First-principles data

1. TiNbGe2Si2 in F222: PET-MAD-S 1.6 (machine-learned potential) atomic volume 15.1 A^3/atom
2. monoclinic InGaO3: PBEsol CBM effective mass 0.21 mₑ
3. Fe2Co3Ni3 in Pmmm: PBE a 3.521 angstrom, b lattice parameter 3.541 angstrom, unit cell dimension c 7.121 angstrom, mass density 8.688 g/cm³, mean NN distance 2.496 angstrom, shortest bond length from Ni to its first coordination sphere 2.494 angstrom
4. ottemannite Sn2S3, +1% biaxial strain in the (010) plane: r²SCAN calculated minimum direct energy gap 0.858 eV
5. Be2Zn3S3Se2 in R3m, -0.75% biaxial strain in the (0001) plane: PBEsol calculated minimum direct energy gap 1.962 eV
6. rutile ZnF2, +3% uniaxial strain along [001], other dimensions held: PBE static dielectric constant ε_0 9.0
7. Cr2Te3 in R-3: r²SCAN magnetization M 1.21 μB/atom; vs experiment: Cr2Te3 (P-31c): net moment 0.8 μB/atom (from magnetisation measurements)
8. Mg2TiGeO6 in R3, at 20 GPa: PBEsol CBM effective mass 1.60 mₑ